With rVV10, we obtain for Bi₂PTe₃ in No. 8 a volume of 33.3 Å³ per atom.

With WC, we obtain for Ca2PdAu3Cd2 in P3m1 a theoretical band gap of 0.00 eV.

Calculations on TaRhAl₅ in No. 123 with PBEsol yield an elastic constant C33 of 244.8 GPa, an elastic constant C44 of 77.65 GPa, a Poisson's ratio (Hill average) of 0.287, a longitudinal speed of sound in a polycrystal of 6.032 km/s, a transverse speed of sound in a polycrystal of 3.296 km/s and an elastic Debye temperature of 434.4 K.

Calculations on Pd₃Fe₇ in No. 12 (FM spin arrangement) with HSEsol yield a density of states within about 0.4 eV of the Fermi level of 0.357 states/eV per atom, a spin polarisation near the Fermi level of -45.44 % and a largest spin moment on one atom of 3.390 μB.

Calculations on CdCl₃ in No. 5 with PBEsol yield an electron effective mass of 1.45 electron masses.

Calculations on zinc peroxide in No. 205 (uniaxially strained by +1% along [110]) with r2SCAN yield a volume of 9.7 Å³ per atom.

Calculations on MgTiCl₆ in No. 147 with PBEsol yield an energy relative to the R-3 order of -30.30 meV/atom.

With HSE06, we obtain for barium nickel niobate in No. 164 (uniaxially strained by -2.25% along [112̄0], zero transverse strain) a largest spin moment on one atom of 1.737 μB. When unstrained Ba3NiNb2O9 (P-3m1) is measured, the ordered moment is 1.81 μB (for Ni, 2 K, neutron powder diffraction).